First-principles data

ZnP2 (Pna21), (100) surface, 4.6 Å film by DFT-PBEsol => ionization potential 5.08 eV
Ti4CoAl3 (Cm, no. 8), (010) face, 7.5 Å film by hybrid DFT (HSE06) (remark: doubtful: it includes the strain energy of another functional's geometry) => surface energy 1.96 J/m2
Pd2In (Pnma, no. 62), Au_Pd center (site 1 of 2), 1 in 16 by hybrid DFT (HSE06) => density of states within about 0.4 eV of the Fermi level 0.291 states/eV per atom
Ni3In7 (Im-3m, no. 229), Pb_In center (4-fold site), 1 in 28 by DFT (r2SCAN) => density of states within about 0.4 eV of the Fermi level 0.261 states/eV per atom
MnRe3Au4Ga8 (Fmm2, no. 42) by PBEsol+DMFT => largest lasting moment of a d shell in the paramagnet 3.141 μB, largest instantaneous moment of a d shell 3.367 μB
MnPd14Cu (P4/mmm, no. 123), Cu_Pd[0] center (site 1 of 5), 32-atom cell by DFT (r2SCAN) => mean outward shift of the defect site's first shell of neighbours -0.030 Å, largest shift of a host atom 0.033 Å
monoclinic WO3 (P21/c), Cd substituting for W (site 2 of 2), 1 in 8 by TASK => net spin moment of the cell 2 μB, largest spin moment on one atom 1.157 μB
Cu3AgHf2P4 (Cm, no. 8) by hybrid DFT (HSE06) (remark: doubtful: it includes the strain energy of another functional's geometry) => formation energy -0.63 eV/atom
3R-GaSe, Au_Ga center (site 1 of 2), 1 in 14 by HISS => computed widest gap near the Fermi level 1.068 eV, computed gap between filled and empty levels 0.541 eV [observed: undoped GaSe (R3m): band gap = 2.0 eV]
Y4ScSe7 (Cm), neutral Sc-on-Y antisite (site 3 of 4), 36-atom cell by DFT-PBEsol => density of states within about 0.4 eV of the Fermi level 0.258 states/eV per atom
Cu2SiS2Se (Imm2, no. 44), (010) face, 11.0 Å film by DFT-PBEsol => electron affinity 4.17 eV
ScAl4As3Se3 (Pmm2, no. 25) by PET-OMat-S (machine-learned potential) => volume 26.1 Å³/atom
Ti4VGa5 (P4/mmm, no. 123), (110) face, 5.8 Å film by DFT (r2SCAN) (remark: doubtful) => magnetic moment 0.45 μB/atom
Hf5C4N (C2/m, no. 12) by DFT-PBEsol => density of states within about 0.4 eV of the Fermi level 0.161 states/eV per atom
Ta3Ti2V2C7 (R-3m), Ge substituting for C (next to 3 Ta and 3 Ti), 4.76% Ge by DFT (r2SCAN) => density of states within about 0.4 eV of the Fermi level 0.349 states/eV per atom
CsHgAlF6 (P312), neutral Cs interstitial, 27-atom cell, from the pure elements by hybrid DFT (HSE06) => formation energy -1.56 eV